DFT results

Cu2Pd3 (P4/mmm), (101) facet, film thickness 10.8 Å by optB88-vdW -> work function 5.01 eV
Ni4Co3Mo (I4/mmm), (100) facet, film thickness 6.9 Å by PBEsol (remark: doubtful) -> work function 4.80 eV
AuPtCa4, (101) surface slab, film thickness ~12 Å, {111}-oriented with respect to the parent cubic axes, Sr in place of the outermost Ca by HSEsol+SOC -> work function 2.51 eV
Ni2WTiSi2 (P21/m), (010) facet, film thickness 9.0 Å by r²SCAN -> work function 4.68 eV
AlCu2Co2 (I4/mmm), (001) facet, film thickness 7.1 Å by BEEF-vdW -> work function 4.68 eV
La7Sr (Immm), (010) facet, film thickness 11.4 Å by r²SCAN -> work function 2.90 eV
ThP2S6 (P42/m), (100) facet, film thickness 13.9 Å by PBEsol -> work function 5.50 eV
IrLaGe2, (001) surface slab, film thickness ~9 Å by BEEF-vdW -> work function 4.18 eV
CaSrSi (F-43m), (110) facet, film thickness 7.8 Å by vdW-DF-C09 (remark: doubtful) -> work function 2.44 eV
VSe2 (P-6m2), sheet, 4 layers by optB88-vdW (remark: doubtful) -> work function 5.57 eV [lab value: VSe2 (P-3m1): work function 5 eV (film, 1 layer, 300 K, synchrotron photoemission)]
TiCu2, (10-10) film, about 7 Å thick, with Ir for the outermost Cu by PBEsol -> work function 5.17 eV
Nb4NiInC2 (P-6m2), (11-20) surface, 6.2 Å film by HISS -> work function 3.52 eV
Rh2PdZn3 (P4/mmm), (101) surface, 11.3 Å film by r2SCAN+D3(BJ)+SOC -> work function 4.26 eV
PdK2S2 (Immm), (100) facet, film thickness 5.4 Å by optB88-vdW -> work function 2.93 eV
SnSc5Te5 (C2/m), (100) facet, film thickness 12.2 Å by PBEsol -> work function 3.96 eV
Ca4AuSnN2 (Amm2), (010) surface, 3.5 Å film by r²SCAN (remark: doubtful: the cells may differ in a second way, such as a distortion that only some of them made, so their differences needn't come from the stated change) -> work function 2.67 eV